formula, symmetry, case, experiment, theory, remark, result
LaAlO3, "Imma, #74", "+3.6% biaxial strain in (001), no Poisson relaxation", -, r2SCAN+D4, doubtful, hole mass (harmonic mean over directions) 1.718 m_e
InGa5N2As4, Pm, -, -, PBE, -, density of states within about 0.4 eV of the Fermi level 0.111 states/eV per atom
CuGaPCl, "I212121, #24", under biaxial strain of +2% in the (100) plane, -, PBEsol, -, lattice constant a 5.406 Å; lattice constant b 5.737 Å; lattice constant c 10.57 Å; density 4.047 g/cm³; mean distance to the nearest neighbour 2.302 Å; shortest distance from Cu to its first shell of neighbours 2.203 Å
CaMoO3, "Cmcm, #63", -, CaMoO3 (Pnma): volume 11.84 Å³/atom (diffraction), PBEsol, -, volume 11.1 Å³/atom
ordered Sn1.5Ge1.5As4, "R3, #146", -, -, SevenNet-l3i5 (machine-learned potential), -, lowest optical phonon at the zone centre (negative if imaginary) 21.67 cm⁻¹
W3N8, "Cmmm, #65", under biaxial strain of -0.5% in the (100) plane, -, PBE, -, calculated band gap 0.00 eV
TiGeO4, Pmn21, -, -, PBEsol, -, hole mass (harmonic mean over directions) 1.661 m_e
Si4GeSn3, R3m, +0.8% biaxial strain in the (0001) plane, -, PBE, -, volume 26.8 Å³/atom